Calculations on a neutral In vacancy in In2AlAs3 [I-4m2] (30-atom cell) with PBEsol+D3(BJ) yield a computed widest gap near the Fermi level of 0.300 eV and a computed gap between filled and empty levels of 0.000 eV. With DFT (PBE), we obtain for Ga substituting for Si in MgHfSi2O7 [C2] (1 in 6) a computed widest gap near the Fermi level of 4.734 eV and a computed gap between filled and empty levels of 0.000 eV. With B3LYP, we obtain for O substituting for S in LiScS2 [R-3m] (1 in 26) a computed widest gap near the Fermi level of 3.053 eV and a computed gap between filled and empty levels of 3.053 eV. With DFT-LDA, we obtain for In4Al4As7Sb [Pm] a computed widest gap near the Fermi level of 0.213 eV and a computed gap between filled and empty levels of 0.213 eV. With DFT-LDA, we obtain for Ge3SiO8 [P2/m] a computed widest gap near the Fermi level of 2.275 eV and a computed gap between filled and empty levels of 2.275 eV. Calculations on a substitutional arsenic atom (As_C) in a sheet of C (site fraction 1/32) with HSE06 hybrid DFT (remark: doubtful) yield a computed widest gap near the Fermi level of 0.950 eV and a net spin moment of the cell of 1 μB. With DFT-LDA, we obtain for a neutral O vacancy (next to 1 O, 2 Si and 1 Sn) in SnSi3O8 [Cmmm] (24-atom cell) a computed widest gap near the Fermi level of 2.903 eV and a computed gap between filled and empty levels of 2.903 eV. Calculations on nitrogen-site carbon (C_N) (next to 2 Ge and 1 Si) in rhombohedral Ge3Si3N8 [R3] (site fraction 1/16) with HSE06@PBE (remark: doubtful) yield a computed widest gap near the Fermi level of 2.256 eV. Calculations on a neutral P-on-N antisite in B2PN [P-4m2] (32-atom cell) with HSE06@PBE yield a computed widest gap near the Fermi level of 1.464 eV and a computed gap between filled and empty levels of 1.464 eV. With DFT (PBE), we obtain for rhombohedral Y2O3 [R-3c] a computed widest gap near the Fermi level of 4.472 eV and a computed gap between filled and empty levels of 4.472 eV. In experiments on Y2O3 (Ia-3), the band gap is 5.6 eV (approximate value). With HSE06+D3(BJ), we obtain for a neutral missing yttrium atom (V_Y) (4-fold site) in monoclinic LaY2LuO6 [Pm] (30-atom host supercell) a computed widest gap near the Fermi level of 3.446 eV, a computed gap between filled and empty levels of 0.000 eV, a net spin moment of the cell of 3 μB and a largest spin moment on one atom of 0.649 μB. With PBE+D3(BJ), we obtain for 3C-SiC [F-43m] a computed widest gap near the Fermi level of 1.364 eV and a computed gap between filled and empty levels of 1.364 eV. In experiments on it, the band gap is 2.3 eV.